First-principles data

crystal; space group; system; theory; remark; result; expt.
AuRhTa; I4mm, No. 107; ε_biax = -1.2% in the (001) plane; r2SCAN meta-GGA; -; "lattice parameter a 3.326 angstrom; lattice parameter c 8.755 angstrom; crystal density 16.48 g/cm3; ⟨dNN⟩ 2.701 angstrom; min. Ta–1NN distance 2.655 angstrom; longest Ta–X distance (X = first-shell neighbor) 3.326 angstrom"; -
Sc2SiSe; R-3m, No. 166; -; r2SCAN meta-GGA; -; V/N 20.7 A^3/atom; -
thortveitite (Sc2Si2O7); C2/m; at 3 GPa; r2SCAN meta-GGA; -; electron band mass 1.94 m₀; -
AlWMo4; C2/m, No. 12; ε_biax = +2% in the (001) plane; HSEsol+SOC; -; calculated VBM–CBM gap 0.00 eV; -
Ru4Si3Ge; R3, No. 146; +2.4% axial strain along [1-100] at fixed cross-section; HSE06 hybrid DFT; -; "calculated lowest direct bandgap 0.808 eV; ΔE vs. the undeformed cell 9.377 meV/atom; σ (uniaxial, tension positive) 9.227 GPa"; -
Zr2Rh2GaAl; P-6m2; -; MACE-MPA-0 (machine-learned potential); -; "GH 41.45 GPa; Young's modulus E in the Hill approximation 113.4 GPa; C11 247.5 GPa; C12 148.0 GPa; C13 100.0 GPa; C33 159.1 GPa"; -
Au4In2SbAs; I4/mmm, No. 139; -; SCAN+rVV10; -; formation energy -0.16 eV per atom; -
SnMo3S2Se6; P-6m2; -; HSEsol; -; calculated VBM–CBM gap 0.00 eV; -
HgMgCa2Sb4; I-4m2, No. 119; -; r2SCAN meta-GGA; -; "crystal density 5.954 g/cm3; ⟨dNN⟩ 3.070 angstrom; lattice parameter a 4.404 angstrom; lattice parameter c 22.78 angstrom; mean first-shell distance ⟨R⟩ for the Sb site 3.124 angstrom"; -
ilmenite TiCdO3; R-3, No. 148; P = 6 GPa; GW (G0W0 from PBE); -; calculated VBM–CBM gap 4.53 eV; TiCdO3 (R-3): band gap 4.0 eV (film, 151.04 nm, UV-Vis transmission)
Co7Ti2; C2/m, No. 12; -; MACE-MPA-0 (machine-learned potential); -; V/N 12.0 A^3/atom; -
WRu2Zn; P4/mmm; -; PET-OMat-S (machine-learned potential); -; "GH 89.30 GPa; Young's modulus E in the Hill approximation 235.8 GPa; C11 300.1 GPa; C12 202.5 GPa; C13 164.9 GPa; C33 304.8 GPa"; -
Mg6GeO8; Fm-3m, No. 225; ε_biax = -0.8% in the (001) plane; r2SCAN meta-GGA; -; "ΔE vs. the undeformed cell 1.422 meV/atom; mean in-plane stress (negative in compression) -2.628 GPa"; -
NpS; Fm-3m, No. 225; ε_biax = +0.8% in the (001) plane; DFT (PBEsol); without LO-TO splitting; highest optical phonon frequency at Γ 312 cm⁻¹; -
Al2SbP; I-42d, No. 122; P = 2 GPa; HSE06 hybrid DFT; -; "E_onset (α = 10 μm⁻¹) 3.066 eV; power reflection coefficient at 589 nm 27.22 %; n(589 nm) 3.180; extinction coefficient k at 589 nm 0.075; n(193 nm) 1.530; extinction coefficient k at 193 nm 2.808"; -
Sn4CuAg4Au; Pm, No. 6; ε_biax = -1% in the (001) plane; MACE-MPA-0 (machine-learned potential); -; "ΔE vs. the undeformed cell 0.616 meV/atom; mean in-plane stress (negative in compression) -0.439 GPa"; -